In experiments on Al2Pt (Fm-3m), the formation enthalpy is -252 kJ/mol (quoted from the de Boer and Pretorius compilations). PBE predicts that fluorite-type Al2Pt in Fm-3m, No. 225 has a formation energy per atom of -0.87 eV atom⁻¹.
r2SCAN gives tetragonal Co2Pt3Si10 (cobalt platinum silicide) in I4/mmm, No. 139 an average volume per atom of 14.4 Å3/atom.
PBE+U gives CuNiInF6 in P42nm an a-axis length of 4.928 Å and a lattice parameter c of 9.874 Å.
PBEsol gives trigonal As9Ga3In2Sc3Y in P31m, No. 157 a calculated energy gap of 0.00 eV.
As measured, YPO4 (I41/amd) has an optical gap of 8.55 eV (powder, 7 K, exciton peak in VUV luminescence excitation spectrum). r2SCAN gives xenotime YPO4 in I41/amd a calculated direct gap Eg,dir of 6.792 eV.
vdW-DF-cx predicts that rhombohedral CrVO3 (chromium vanadium oxide) in R3c, No. 161 has a magnetization M of 0.00 μB/atom.
Measurements on PbTe (Fm-3m) find a volume of 33.60 Å³/atom (diffraction). LDA gives altaite (PbTe) an average volume per atom of 32.5 Å3/atom.
r²SCAN+D3(BJ) gives ZrSn2S6 in C2/m (-1.5% biaxial strain in the (001) plane) an average volume per atom of 22.6 Å3/atom.
PBEsol gives orthorhombic Mn2CoO3 (manganese cobalt oxide) in Immm, No. 71 ((001) biaxial strain, ε = -0.8%) an a-axis length of 3.014 Å, a length of lattice vector b of 4.255 Å, a lattice parameter c of 9.011 Å, a density ρ of 6.231 g/cm^3, a mean nearest-neighbor separation of 2.116 Å and a smallest first-neighbour distance of manganese of 2.105 Å.
RPBE gives rhombohedral Sn2PbSi (tin lead silicide) in R3m, No. 160 (remark: without LO-TO splitting) a highest Γ-point phonon frequency of 292 cm⁻¹.
r2SCAN predicts that trigonal Mg4S2SeTe in P3m1, No. 156 (remark: without LO-TO splitting) has a highest Γ-point phonon frequency of 392 cm⁻¹.
r2SCAN gives tetragonal Ba3ZrHf2O9 (barium zirconium hafnium oxide) in P4/mmm, No. 123 (remark: doubtful: it includes the strain energy of another functional's geometry) a formation energy per atom of -3.63 eV atom⁻¹.
PBE+D3(BJ) gives cubic Ge3Si5 in P-43m, No. 215 (pressure: 2 GPa) an average electron effective mass of 0.31 mₑ.
GLLB-SC predicts that Ge2STe in Pm has a direction-averaged hole mass mh (harmonic mean) of 0.495 mₑ.
LDA gives trigonal B2InN2P in P3m1, No. 156 (remark: doubtful: it includes the strain energy of another functional's geometry) a formation energy per atom of -0.63 eV atom⁻¹.
LDA predicts that tetragonal Mn3Ag2Cu5 intermetallic in P4/mmm, No. 123 (at the lattice parameters of Mn3Ag2Zn5) has an electronic density of states near the Fermi level (within about 0.2 eV) of 0.661 states/eV per atom, a spin polarisation in the vicinity of the Fermi level of -58.10 % and a maximum site-projected spin moment of 3.506 Bohr magnetons.